Crystal  Space group  System  expt.  Method  Result
NaCl  -  [001] axis strained uniaxially by +1%  unstrained NaCl (rock salt, Fm-3m): band gap = 8.75 eV (mostly low-temperature values)  GW (G₀W₀@PBEsol)  calculated bandgap 8.0 eV
GaAl3N4  P3m1  -1.5% biaxial strain in the (0001) plane, other dimensions held  Al0.75Ga0.25N (alloy, wurtzite, P63mc): band gap = 5.25 eV (film, 300 K, deep-UV photoluminescence)  GGA-PBE  calculated direct band gap 3.226 eV
1T'-TaTe2  -  +2.4% (001) biaxial strain  -  DFT-LDA  D(E) averaged from about 0.2 eV below to about 0.2 eV above EF 0.411 states/eV per atom
Ba2TiNbO6  P4/mmm  +2% biaxial strain in the (001) plane  -  DFT-LDA  average volume per atom 13 Å³/atom
CoRh2  Fm-3m  -  -  SevenNet-0 (machine-learned potential)  longitudinal sound speed in the polycrystalline material 4.280 km s⁻¹; isotropic aggregate VS 1.497 km s⁻¹; θD from elastic constants 206.0 K
MgTiH3  Cmcm, #63  keeping the MgZrH3 lattice  -  GGA-PBEsol  D(E) averaged from about 0.2 eV below to about 0.2 eV above EF 0.384 states/eV per atom
BaCd3Se4  Pm-3m, #221  -  -  MACE-MPA-0 (machine-learned potential)  heat of formation -0.7 eV atom⁻¹
defect chalcopyrite CdIn2Te4  I-4  -  -  r²SCAN  directionally averaged hole effective mass (harmonic mean) 0.260 m0